PBE+D3 run on monoclinic I4S3Sb4Se (Pm) finished: atomic volume = 32 Å³/atom
PBEsol run on monoclinic InN3Sc2 (P21/m) finished: atomic volume = 12 Å³/atom
SevenNet-0+D3(BJ) (machine-learned potential) run on ε-gallium(II) selenide finished: atomic volume = 25 Å³/atom [experiment: volume = 24.14 Å³/atom (diffraction)]
r²SCAN+D3(BJ) run on monoclinic S3Se3TaY (Pm) finished: atomic volume = 22 Å³/atom
MACE-MPA-0 (machine-learned potential) run on orthorhombic ordered CdS0.75Se0.25 (Amm2) finished: atomic volume = 27 Å³/atom
r2SCAN run on Sc2Pt3Si2 (Pbam) finished: atomic volume = 16 Å³/atom [experiment: volume = 15.87 Å³/atom (298 K, diffraction)]
PBE run on cubic Pb3Se4Sn (Pm-3m) finished: atomic volume = 29 Å³/atom
MACE-MPA-0 (machine-learned potential) run on RuCoSi4 (C2/m) finished: atomic volume = 14 Å³/atom
r2SCAN run on monoclinic As7Ga4In4P (Pm) finished: atomic volume = 25 Å³/atom
PBE run on InAlGaN3 (Cm) finished: atomic volume = 13 Å³/atom
PBEsol run on pyrite-type PtP2 (Pa-3) finished: atomic volume = 15 Å³/atom [experiment: volume = 15.40 Å³/atom (diffraction)]
MACE-MPA-0+D3(BJ) (machine-learned potential) run on orthorhombic O2S6Ti3Zr (Amm2) finished: atomic volume = 17 Å³/atom